First-principles data

formula & space group & system & theory & remark & result & measured \\
\hline
Mg2Si & Fm-3m & - & r2SCAN meta-GGA & - & mean atomic volume 21.2 Å3/atom & volume = 21.34 Å³/atom (diffraction) \\
Ba2YTaO6 & C2/m & on the lattice of Ba2LaTaO6 & r2SCAN meta-GGA & - & theoretical minimum vertical band gap 3.828 eV & unstrained Ba2YTaO6 (Fm-3m): band gap = 4.6 eV (powder, diffuse reflectance) \\
Cu2SnSb & R-3m & - & DFT (PBEsol) & - & crystallographic density Dx 8.013 g cm⁻³; average nearest-neighbor distance 2.665 Å; unit-cell edge length a 3.962 Å; cell parameter along the c axis 16.81 Å; average Cu-site bond length (6 nearest neighbors) 2.683 Å & - \\
rhombohedral CuInSn & No. 166 & - & DFT-LDA & doubtful: it includes the strain energy of another functional's geometry & E − E(F-43m) 0.76 meV/atom & - \\
cubic Sr2RuTlO6 & No. 225 & - & LDA (VWN) & not the ground state & magnetization M 0.29 Bohr magnetons per atom & - \\
In2BP3 & I-4m2 & - & PET-MAD-S 1.6 (machine-learned potential) & - & bulk modulus 86 GPa & - \\
tetragonal Zr4RuRh & No. 123 & - & SevenNet-0 (machine-learned potential) & - & formation energy from the elements -0.46 eV per atom & - \\
monoclinic ordered CsK0.5Rb0.5AuP & No. 6 & - & DFT (PBEsol) & - & mean atomic volume 31.2 Å3/atom & - \\
hexagonal CuSc4C2S & No. 187 & - & DFT (PBEsol) & - & crystallographic density Dx 4.101 g cm⁻³; average nearest-neighbor distance 2.389 Å; unit-cell edge length a 3.383 Å; cell parameter along the c axis 12.23 Å; average Cu-site bond length (12 nearest neighbors) 3.080 Å & - \\
orthorhombic NbCuZn & No. 63 & - & MACE-MPA-0 (machine-learned potential) & - & formation energy from the elements 0.03 eV per atom & - \\
rhombohedral Ca2Ni3As & No. 166 & at the lattice parameters of Ca2Rh3As & DFT (PBEsol) & - & lowest optical-branch frequency at the BZ center (negative for an imaginary mode) 59.96 cm-1 & - \\
rhombohedral ordered In0.25Al0.75P0.25Sb0.75 & No. 160 & -2% [11-20] uniaxial strain & DFT-LDA & - & mean atomic volume 27.5 Å3/atom & - \\
hexagonal Ti2PdAgAl2 & No. 187 & - & SCAN+rVV10 & - & formation energy from the elements -0.53 eV per atom & - \\
infinite-layer CaCuO2 & - & +1% [100] uniaxial strain & DFT (PBEsol) & - & electronic density of states near the Fermi level (within about 0.2 eV) 0.177 states/eV per atom; mean Fermi velocity ⟨vF⟩ 6.669 10⁵ m/s; strain-induced change in total energy 0.865 meV/atom; stress along the uniaxial loading direction (positive for tension) 2.382 GPa & - \\
cubic La3CSb & No. 221 & - & MS1 & - & electronic density of states near the Fermi level (within about 0.2 eV) 0.697 states/eV per atom & - \\
trigonal FrK2F3 & No. 164 & - & SG4 & without LO-TO splitting & highest optical phonon frequency at Γ 262 cm-1 & - \\
orthorhombic AgNiCu2 & No. 25 & - & optPBE-vdW & - & mean atomic volume 13.3 Å3/atom & - \\
monoclinic ordered Cd0.5Zn0.5Se0.25Te0.75 & No. 8 & - & DFT (PBEsol) & - & mean atomic volume 29.4 Å3/atom & - \\
tetragonal Ga2SbBi & No. 122 & - & HSE06 hybrid DFT & - & mean atomic volume 30.4 Å3/atom & - \\
tetragonal BeZn4S5 & No. 119 & - & HSE06 hybrid DFT & - & theoretical band gap 3.77 eV & - \\
cubic ZrCo2Zn & No. 225 & - & TM & - & mean atomic volume 13.3 Å3/atom & - \\
tetragonal TiSnO4 & No. 119 & - & HSE06 hybrid DFT & - & theoretical band gap 4.00 eV & - \\
cubic PdNiSb & No. 216 & - & HSE06 hybrid DFT & - & lowest optical-branch frequency at the BZ center (negative for an imaginary mode) 136.5 cm-1 & - \\
orthorhombic SrNiGeZn2 & No. 63 & - & DFT-LDA & doubtful & electronic density of states near the Fermi level (within about 0.2 eV) 0.446 states/eV per atom & - \\
monoclinic Ba2CdO3 & No. 15 & - & r2SCAN meta-GGA & - & formation energy from the elements -2.27 eV per atom & - \\
tetragonal BaSiN2 & No. 122 & +2.4% (110) biaxial strain, out-of-plane dimension fixed & HSE06 hybrid DFT & without LO-TO splitting & highest optical phonon frequency at Γ 962 cm-1 & - \\
cubic RhPSe & No. 198 & - & vdW-DF2 & without LO-TO splitting & highest optical phonon frequency at Γ 344 cm-1 & - \\
cubic LiTaIrAl & No. 216 & +4.5% (001) biaxial strain, out-of-plane dimension fixed & r2SCAN meta-GGA & - & ε(0) 37.1 & - \\
trigonal In2GaNSb2 & No. 156 & +1.5% (11-20) biaxial strain & PET-OMat-S (machine-learned potential) & - & mean atomic volume 27.3 Å3/atom & - \\
hexagonal LaPdSi & No. 187 & +1.2% [1-100] uniaxial strain & HSE06 hybrid DFT & - & electronic density of states near the Fermi level (within about 0.2 eV) 0.573 states/eV per atom; mean Fermi velocity ⟨vF⟩ 4.961 10⁵ m/s; strain-induced change in total energy 1.054 meV/atom; stress along the uniaxial loading direction (positive for tension) 1.010 GPa & - \\
orthorhombic Hf2Mo & No. 63 & - & HSE12 & - & theoretical band gap 0.00 eV & - \\
Au2BrI & P42cm & - & r2SCAN+D3(BJ) & - & formation energy from the elements -0.24 eV per atom & - \\